Computed values

bcc Fe in #229, ε_biax = -3% in the (001) plane
functional: EAM (force field)
elastic strain energy: 13.27 meV per atom
average in-plane stress (tensile positive): -5.809 GPa

ScNbSe4 in P-6m2
functional: optB86b-vdW
average DOS within approximately ±0.2 eV of the Fermi level: 1.033 states/eV per atom

PdFeCo3Ni3 in P4mm
functional: PBEsol
remark: doubtful
average DOS within approximately ±0.2 eV of the Fermi level: 1.024 states/eV per atom

ZrPd5 intermetallic in #216
functional: PET-OMat-S (machine-learned potential)
remark: without LO-TO splitting
maximum zone-center phonon frequency (no LO-TO splitting): 331 cm-1

ScMnBO4 in #26
functional: PBE+U
volume per atom: 11.1 A^3/atom

MgCo2O3 in Cmc21
functional: CHGNet 0.3.0 (machine-learned potential)
lowest ω_opt(Γ) (< 0 if imaginary): 67.07 cm-1

InGaN2 (indium gallium nitride) in #166
functional: PBEsol
remark: doubtful
average high-frequency dielectric constant: 9.680
static refractive index n(0) averaged over directions: 3.111

WS2 (tungsten sulfide) in #194, ε_biax = -2.4% in the (0001) plane
functional: PBE+D3(BJ)
lowest ω_opt(Γ) (< 0 if imaginary): 31.41 cm-1

TlF in Fm-3m
functional: r2SCAN+rVV10
directional harmonic mean hole mass ⟨1/m_h*⟩⁻¹: 0.469 mₑ

h-BN in #194, +1.6% [1-100] uniaxial strain, lateral dimensions fixed
functional: rev-vdW-DF2
elastic strain energy: 6.004 meV per atom
uniaxial normal stress (compression negative): 13.60 GPa

In4Te2SeS in #156, P3m1 ordering, 12% unlike pairs
functional: PBE+D3
remark: doubtful: it includes the strain energy of another functional's geometry
formation energy: -0.44 eV atom⁻¹

Ti2VCu3 intermetallic in #156, lattice parameters set to Ti2TaCu3 values
functional: LDA
mean nearest-neighbour distance: 2.631 Å
average distance from the V site to its 12 nearest neighbors: 2.705 Å

Ca2ScNbO6 in P4/mmm
functional: r2SCAN+rVV10
remark: doubtful
conduction-band effective mass: 0.44 mₑ

SnC3O8 in C2
functional: SevenNet-0 (machine-learned potential)
lowest ω_opt(Γ) (< 0 if imaginary): 117.1 cm-1

Al4As3Sb in #160, at 2 GPa
functional: PBE
volume per atom: 24.4 A^3/atom

orthorhombic ZnSiN2 in Pna21, +0.75% uniaxial strain along [100]
functional: MACE-MPA-0+D3(BJ) (machine-learned potential)
volume per atom: 10.4 A^3/atom

LiCd intermetallic in #227, lattice parameters set to LiAl values
functional: LDA
average DOS within approximately ±0.2 eV of the Fermi level: 0.300 states/eV per atom
average Fermi velocity: 10.89 10⁵ m/s

YPtZn in I4mm
functional: PBE
average DOS within approximately ±0.2 eV of the Fermi level: 0.446 states/eV per atom
average Fermi velocity: 5.234 10⁵ m/s

InAs (indium arsenide) in #205
functional: PBE
bulk modulus K: 48 GPa
observed: InAs (F-43m): bulk modulus = 58 GPa (300 K)

W2S3Se in #164, ε_biax = -1.2% in the (0001) plane
functional: PBE+D3(BJ)
remark: without LO-TO splitting
maximum zone-center phonon frequency (no LO-TO splitting): 438 cm-1

SnTiC2 in R-3m, -3.6% biaxial strain in the (0001) plane, other dimensions held
functional: PBEsol
mean nearest-neighbour distance: 2.184 Å
shortest bond length from C to its first coordination sphere: 2.159 Å
d_max from C to its first coordination shell: 2.257 Å

wurtzite InN, ε_biax = -3% in the (10-10) plane
functional: AM05
volume per atom: 15.4 A^3/atom
observed: unstrained InN (P63mc): volume = 15.39 Å³/atom (diffraction)

orthorhombic MgSiN2 in #33, ε_biax = +3% in the (010) plane
functional: HSE06@PBE
theoretical E_gap: 5.15 eV
observed: unstrained MgSiN2 (wurtzite-type superstructure, orthorhombic, Pna21): band gap = 5.6 eV (powder, X-ray absorption and emission spectroscopy)

MoSeTe in P-6m2, -3% biaxial strain in the (0001) plane, other dimensions held
functional: rev-vdW-DF2
remark: doubtful
elastic strain energy: 26.41 meV per atom